Simulation summary

r2SCAN meta-GGA predicts that ordered WS₀.₇₅Se₁.₂₅ (space group P3m1) (P3m1 ordering, 25% unlike pairs) (remark: doubtful: it includes the strain energy of another functional's geometry) has a formation energy per atom of -0.69 eV/atom.
DFT (PBE) gives ZrMoN2 (space group P-6m2) (at 7.5 GPa) a volume of 10.8 Å³/atom.
HSE06 hybrid DFT predicts that TiSnS4 (space group P3m1) has a calculated energy band gap of 1.18 eV.
WC gives MgZnO2 (space group Cm) a volume of 12.0 Å³/atom.
r2SCAN+D3(BJ) gives SSeSn (space group P6₃mc) (external pressure of 1 GPa) a unit cell dimension a of 3.657 Å, a c of 12.10 Å, a mass per unit volume of 5.444 g/cm³, an avg. NN distance rNN of 2.666 Å and a ⟨dNN⟩ (Sn site, 6-fold coordination) of 2.680 Å.
DFT-LDA gives wurtzite Si₀.₅Ge₀.₅ (space group P6₃mc) (external pressure of 4 GPa) a mass per unit volume of 4.218 g/cm³, an avg. NN distance rNN of 2.340 Å and a d_min(Si–any atom) of 2.340 Å.
DFT (PBEsol) gives AlAs₃GaIn (space group Cm) (-0.5% strain applied along the [001] axis) an average electron effective mass of 0.04 m_0.
DFT-LDA gives wurtzite GaN a c33 of 402.5 GPa, a c44 of 94.62 GPa, a ν (Hill average) of 0.264, a Vickers hardness predicted by an empirical model of 16.82 GPa, a longitudinal sound velocity vl (polycrystalline) of 7.487 km s⁻¹ and a S-wave velocity of the polycrystalline material of 4.240 km s⁻¹. In the lab, it shows a C33 of 398 GPa (wurtzite), a C44 of 105 GPa (wurtzite), a Poisson's ratio of 0.23 (wurtzite), a microindentation hardness of 10.2 GPa (wurtzite), a longitudinal speed of sound of 7.8 km/s (from the single-crystal elastic constants) and a transverse speed of sound of 4.44 km/s (from the single-crystal elastic constants).
PBE+U gives cubic F₃Fe (space group Pm3̄m) a magnetic moment per atom of 1.25 μB per atom.
DFT (PBE) gives RbNaTa2O6 (space group P4/mmm) (on the lattice of KNaTa2O6) an avg. NN distance rNN of 2.155 Å and a ⟨dNN⟩ (Rb site, 12-fold coordination) of 2.868 Å.
r2SCAN meta-GGA predicts that MoNRu (space group P4/nmm) has a near-Fermi-level density of states (DOS, window half-width ≈ 0.2 eV) of 0.831 states/eV per atom.
DFT (PBE) predicts that TaNbN2 (space group P-6m2) (-3.6% biaxial strain in the (0001) plane) has a volume of 10.4 Å³/atom.
DFT-LDA gives Cs₂F₂GaH₄Li (space group C2/m) (+1% strain applied along the [001] axis) an average electron effective mass of 0.55 m_0.
PET-OMAD-S+D3(BJ) (machine-learned potential) gives CaHMgN (space group I4₁md) an incompressibility of 70 GPa.
PET-OMat-S (machine-learned potential) gives ReW₃ (space group Immm) a formation energy per atom of 0.04 eV/atom.
GFN1-xTB (tight binding) predicts that Co₄NiSi₁₀ (space group I4/m) has a volume of 13.8 Å³/atom.
DFT (PBE) predicts that Mn₁₂Mo₄Re₁₂W (space group I4̄3m) has a max. atomic spin moment ms of 0.000 μB.
DFT (PBEsol) gives CrLi₂O₄ (space group Cmcm) (remark: doubtful) an average electron effective mass of 2.08 m_0.
PBEsol+D3(BJ) predicts that CuO₄Sn₃ (space group P4mm) (biaxial ε∥ = -0.8%, (001) plane) has a near-Fermi-level density of states (DOS, window half-width ≈ 0.2 eV) of 0.207 states/eV per atom.
PBE0@PBE gives O₆Si₂Sn (space group C2) (biaxial ε∥ = -1.6%, (001) plane) a calculated energy band gap of 6.00 eV.
DFT (PBE) predicts that Co₈MoNb₃ (space group P4̄m2) (external pressure of 6 GPa) has a volume change of -2.652 %.
r2SCAN+D3(BJ)-ATM gives Ag₃As₂Ca₃P (space group P6̄) ((0001)-plane biaxial strain: +2.4%, cell clamped out of plane) a strain-induced change in total energy of 11.54 meV/atom and an average in-plane normal stress (+ tensile, − compressive) of 3.549 GPa.
LAK predicts that MnN₂Si (space group Pna2₁) (biaxial ε∥ = +1%, (010) plane) has a calculated min. direct gap of 3.132 eV.
DFT (PBEsol) predicts that PbSiTi₂ (space group P6̄m2) (fixed Ti₂SiGe cell) has a near-Fermi-level density of states (DOS, window half-width ≈ 0.2 eV) of 0.598 states/eV per atom and an average band velocity magnitude at EF of 2.902 10⁵ m/s.